Ge2NCl (No. 31); rev-vdW-DF2; CBM effective mass: 0.42 m0
Ti2Nb (P-3m1); PBE; average DOS within approximately ±0.2 eV of the Fermi level: 1.371 states/eV per atom
strontium ruthenium oxide SrRuO3 (No. 74), under biaxial strain of +1.5% in the (001) plane; HSE03; calculated E_gap: 0.0 eV [experimental value: unstrained SrRuO3 (Pnma): band gap = 0 eV (a metal, no gap)]
yttrium hafnium copper silicide YHfCu2Si4 (No. 99); PET-MAD-S 1.6 (machine-learned potential); volume per atom: 16 Å³/atom
tin nitride Sn3N4 (No. 220); PBE; formation energy per atom: 0.4 eV/atom
Ti2SiPb (No. 187), under biaxial strain of -0.5% in the (0001) plane; PBEsol; average DOS within approximately ±0.2 eV of the Fermi level: 0.671 states/eV per atom; strain energy: 0.489 meV per atom; mean biaxial stress (tension positive): -0.556 GPa
ordered GaP0.5Sb0.5 (No. 115); optB88-vdW; G_H: 34.33 GPa; Young's modulus (Voigt–Reuss–Hill average): 84.64 GPa; C11: 105.1 GPa; C12: 18.09 GPa; C13: 35.52 GPa; C33: 86.45 GPa
lanthanum tantalum oxide LaTaO4 (No. 119); HSE06@PBE; calculated E_gap: 4.2 eV
Zn2SeTe (P3m1), +0.75% biaxial strain in the (11-20) plane; PBE; lowest optical phonon frequency at Γ (imaginary shown as negative): 44.57 cm-1
InF3 (R-3c), started as R32; PET-MAD-S 1.6 (machine-learned potential); volume per atom: 14 Å³/atom [experimental value: volume = 15.19 Å³/atom (diffraction)]
tin cadmium zinc selenide Sn3CdZnSe5 (No. 8); PBE; cell parameter a: 13.73 Å; lattice parameter b: 4.081 Å; c-axis lattice parameter: 10.38 Å; calculated density: 5.901 g/cc; average nearest-neighbor distance: 2.745 Å; angle between the a and c axes of the conventional cell: 116.0 deg
HfZrPbBaO6 (No. 47), same cell size and shape as BaPbZrTiO6; r2SCAN; calculated E_gap: 4.1 eV
SiC (Imm2); LDA; average DOS within approximately ±0.2 eV of the Fermi level: 0.189 states/eV per atom
InAlN2 (P3m1); PET-OMat-S+D3(BJ) (machine-learned potential); volume per atom: 13 Å³/atom
GeBiInTe4, sheet, +0.5% equibiaxial in-plane strain; LDA (remark: doubtful); electron affinity: 4.8 eV
strontium tin arsenide SrSn2As2 (No. 166), under biaxial strain of -0.8% in the (0001) plane; PBEsol; ε_⊥ (normal to the (0001) plane): 0.749 %
Li3NaH8N4 (No. 5); PBE; volume per atom: 9 Å³/atom
cobalt fluoride CoF (No. 225), at 10 GPa; PET-OMat-S (machine-learned potential); volume per atom: 11 Å³/atom
PdPtBr4 (Pc); PBE (remark: doubtful: it includes the strain energy of another functional's geometry); formation energy per atom: -0.3 eV/atom
cubic BAs, under +1.12% shear between [001] and [110]; GFN1-xTB (tight binding) (remark: without LO-TO splitting); highest Γ-point phonon frequency: 709 cm-1 [experimental value: unstrained BAs (zinc blende, F-43m): highest zone-centre phonon = 698 cm⁻¹ (single crystal, 294 K, Raman spectroscopy)]
strontium lead zirconium oxide SrPbZr2O6 (No. 121), under biaxial strain of -1.5% in the (001) plane; PBE; calculated E_gap: 3.4 eV
AgPd6AuSn4 intermetallic (No. 164), at 3 GPa; PET-MAD-S 1.6 (machine-learned potential); volume per atom: 17 Å³/atom
ordered Sn0.25Si0.25Ge0.5 (No. 8), -3% equibiaxial strain in (100), other strain components zero; PBEsol; average nearest-neighbor distance: 2.436 Å; shortest Sn–X distance (X in the first shell): 2.532 Å; longest Sn bond length in the first coordination shell: 2.610 Å
nickel telluride NiTe (No. 194); PET-OMat-S (machine-learned potential); formation energy per atom: -0.1 eV/atom [experimental value: NiTe (NiAs type, P63/mmc): formation enthalpy = -8.52 kcal/mol, or -0.185 eV/atom (298 K)]
scandium indium nitride Sc5InN6 (No. 164); PBEsol; formation energy per atom: -1.7 eV/atom
Ta3NbWMo3 (Cmm2), +1% biaxial strain in the (001) plane; AM05; average DOS within approximately ±0.2 eV of the Fermi level: 0.672 states/eV per atom; strain energy: 3.363 meV per atom; mean biaxial stress (tension positive): 3.354 GPa
ordered AlP0.875As0.125 (No. 8), under biaxial strain of +1% in the (010) plane; GLLB-SC; calculated direct band gap: 1.062 eV
CdHgS2 (P-4m2), on the lattice of CdHgSe2; PBE; calculated E_gap: 0.0 eV
HgSnSTe (No. 25); PBEsol; volume per atom: 27 Å³/atom
lithium bismuth niobium oxide LiBi2NbO6 (No. 6), under biaxial strain of +1% in the (010) plane; PBE; harmonic mean of the directional hole effective masses: 2.454 m0
ZrTiSiGe (Pmmm), +3% uniaxial strain along [001], other dimensions held; PBE; average DOS within approximately ±0.2 eV of the Fermi level: 0.532 states/eV per atom; ⟨v_F⟩: 3.482 10⁵ m/s; strain energy: 5.000 meV per atom; σ_uniaxial (tensile > 0): 3.084 GPa
Mg5Al3 (C2); LDA; cell parameter a: 5.981 Å; lattice parameter b: 8.617 Å; c-axis lattice parameter: 6.645 Å; calculated density: 2.185 g/cc; average nearest-neighbor distance: 2.941 Å; angle between the a and c axes of the conventional cell: 116.0 deg